## orthorhombic BiHf$_{2}$KO$_{6}$ (space group Pmm2, No. 25), +1.5% uniaxial strain along [010]
GGA-PBE results
remark: doubtful
hole mass (harmonic mean over directions): 1.778 m_e

## orthorhombic ordered Hf$_{0.5}$Ti$_{0.5}$O$_{2}$ (space group Pmn2$_{1}$, No. 31), +1.5% biaxial strain in the (001) plane
GGA-PBE results
volume: 19.0 Å³ per atom

## ScGe2SbTe5 (space group P3m1)
r2SCAN+rVV10 results
mean electron effective mass: 0.22 electron masses

## SmB5P (space group P4mm, No. 99), uniaxial strain ε = +1.2% along [001]
GGA-PBE results
mean transverse strain: -0.184 %

## Cd3Zn3C2Se2 (space group Cmm2)
LDA results
remark: doubtful: it includes the strain energy of another functional's geometry
formation energy: 0.47 eV per atom

## orthorhombic Ge$_{2}$N$_{2}$O (space group Cmc2$_{1}$, No. 36)
GGA-PBEsol results
lowest optical phonon at the zone centre (negative if imaginary): 135.2 cm⁻¹
mean electronic relative permittivity: 4.105
long-wavelength refractive index (mean over directions): 2.026
measured: Ge2N2O (phase not stated): refractive index = 1.8 (film, GeO2 layer nitrided by long ammonia anneal)

## monoclinic Al$_{6}$AsN$_{5}$ (space group Cm, No. 8)
r²SCAN results
volume: 12.0 Å³ per atom

## Ga4Al2N3As3 (space group P3m1)
PET-MAD-S 1.6 (machine-learned potential) results
formation energy: -0.41 eV per atom

## Co (space group Fm-3m)
GGA-PBE results
volume: 11.0 Å³ per atom
measured: volume = 11.13 Å³/atom (diffraction)

## tetragonal BiKLaO$_{6}$Ta (space group P4mm, No. 99)
r2SCAN+rVV10 results
calculated band gap: 2.03 eV

## tetragonal CsMn$_{2}$P$_{2}$ (space group I4/mmm, No. 139)
BLYP results
density of states within about 0.2 eV of the Fermi level: 0.691 states/eV per atom
spin polarisation near the Fermi level: -68.52 %
largest spin moment on one atom: 1.844 μB
measured: ordered moment = 2.94 μB (for Mn, 3.5 K, neutron powder diffraction)

## tetragonal CNZr$_{2}$ (space group P4mm, No. 99)
GGA-PBE results
volume: 12.6 Å³ per atom

## TiSi4C5 (space group R3m), +1% biaxial strain in the (0001) plane
GFN1-xTB (tight binding) results
mean electron effective mass: 1.67 electron masses

## wurtzite carborundum, +0.5% biaxial strain in the (0001) plane
GGA-PBE results
static dielectric constant: 10.6
measured: unstrained SiC (4H, P63mc): static permittivity = 9.76

## tetragonal ordered Ge$_{0.2}$Si$_{0.8}$C (space group I-4m2, No. 119), -2.4% uniaxial strain along [110]
WC results
calculated smallest direct gap: 1.417 eV

## ilmenite-type manganese metagermanate, +2.4% biaxial strain in the (0001) plane, other dimensions held
GGA-PBEsol results
largest spin moment on one atom: 4.408 μB
mean in-plane stress, positive in tension: 10.10 GPa
measured: unstrained MnGeO3 (R-3): ordered moment = 4.6 μB (for Mn, 4.2 K, time-of-flight neutron powder diffraction)

## trigonal NbS$_{2}$Se$_{2}$Sn (space group P3m1, No. 156)
rev-vdW-DF2 results
density of states within about 0.2 eV of the Fermi level: 0.572 states/eV per atom

## orthorhombic ordered W$_{0.5}$Mo$_{0.5}$N (space group Pmm2, No. 25), +2% biaxial strain in the (010) plane
WC results
calculated band gap: 0.00 eV

## orthorhombic ordered Ba$_{0.5}$Ca$_{0.5}$ZrO$_{3}$ (space group Amm2, No. 38)
GGA-PBEsol results
formation energy: -3.31 eV per atom

## monoclinic ordered CdTe$_{0.5}$Se$_{0.5}$ (space group Cm, No. 8), +1.5% uniaxial strain along [010]
GGA-PBE results
mean electron effective mass: 0.05 electron masses

## gamma-Si3N4 (space group Fd-3m)
GGA-PBE results
lattice constant a: 7.788 Å
density: 3.946 g/cm³
mean distance to the nearest neighbour: 1.816 Å
shortest distance from Si to its first shell of neighbours: 1.786 Å
longest distance from Si to its first shell of neighbours: 1.891 Å
measured: a = 7.8 Å (γ, powder, X-ray diffraction), density = 4.03 g/cm³ (γ, spinel)

## hexagonal BInN$_{2}$ (space group P-62m, No. 189)
rev-vdW-DF2 results
remark: doubtful
lattice constant c: 6.239 Å

## In2PAs (space group P3m1), -0.5% uniaxial strain along [0001]
PET-OMat-S (machine-learned potential) results
lowest optical phonon at the zone centre (negative if imaginary): 45.15 cm⁻¹

## B1 indium(III) nitride
SevenNet-l3i5 (machine-learned potential) results
volume: 13.1 Å³ per atom
measured: InN (P63mc): volume = 15.39 Å³/atom (diffraction)